First-principles data

HfPtSi (space group F-43m), +2% uniaxial strain along [001] / DFT-LDA / volume per atom: 18.1 Å³/atom; vs expt.: unstrained HfPtSi (Pnma): volume = 15.91 Å³/atom (diffraction)
Sc₂HfCdC (space group P4/mmm) / HSE / volume per atom: 18.5 Å³/atom
CrWCl₆ (space group R3̄) / GGA-PBEsol (remark: not the ground state) / volume per atom: 20.6 Å³/atom
2H-MoTe2 (space group P63/mmc) / r2SCAN+rVV10 / volume per atom: 25.7 Å³/atom; vs expt.: volume = 24.96 Å³/atom (diffraction)
BaAl (space group Imma) / DFT-LDA / volume per atom: 30.5 Å³/atom
KClF₂ (space group C2/m) / PET-MAD-S 1.6 (machine-learned potential) / volume per atom: 21.3 Å³/atom
KAuSe₂ (space group P4/mbm) / DFT-LDA / volume per atom: 25.2 Å³/atom; vs expt.: volume = 27.16 Å³/atom (diffraction)
YBiO₄ (space group P2/c) / r²SCAN / volume per atom: 13.2 Å³/atom
Hg4SSe3 (space group Cm) / r²SCAN / volume per atom: 28.7 Å³/atom
TiSnPtSe₆ (space group P3m1) / sX-LDA / volume per atom: 22.5 Å³/atom
Fe₂As₂O₇ (space group C2/m) / GGA-PBEsol / volume per atom: 11.9 Å³/atom
Ir₅Pt₃ (space group P4/mmm), at 5 GPa / GGA-PBEsol / volume per atom: 14.2 Å³/atom
delafossite CuInO₂, +1% uniaxial strain along [0001] / PET-MAD-S 1.6+D3(BJ) (machine-learned potential) / volume per atom: 13.5 Å³/atom; vs expt.: unstrained CuInO2 (R-3m): volume = 13.60 Å³/atom (diffraction)
GdCo₃Pt₂ (space group P6/mmm) / r²SCAN / volume per atom: 16.0 Å³/atom
LiNa₂BN₂ (space group I4/mmm) / WC / volume per atom: 13.4 Å³/atom
HfTiZnIn (space group P4mm) / DFT-LDA / volume per atom: 17.2 Å³/atom
MgLa2GeO6 (space group R-3) / DFT-LDA / volume per atom: 11.4 Å³/atom
ordered MgAs₀.₅P₃.₅ (space group P1), -1% biaxial strain in the (001) plane / DFT-LDA / volume per atom: 19.3 Å³/atom
Na2GaI3 (space group Immm) / SCAN / volume per atom: 34.3 Å³/atom
antiperovskite Sc3InN (space group Pm-3m), -1% uniaxial strain along [111] / r²SCAN / volume per atom: 17.6 Å³/atom; vs expt.: unstrained Sc3InN (Pm-3m): volume = 17.60 Å³/atom (diffraction)
CsInBr₂ (space group R3̄m) / B1WC / volume per atom: 40.4 Å³/atom
Mg₃Hf₄Zr₂ (space group P1̄) / HISS / volume per atom: 23.1 Å³/atom
Cd₂AlPO₂ (space group Cmc2₁) / MACE-MPA-0 (machine-learned potential) / volume per atom: 17.3 Å³/atom
ordered Mg₀.₆Zn₀.₄S (space group R3̄m) / DFT-LDA / volume per atom: 16.5 Å³/atom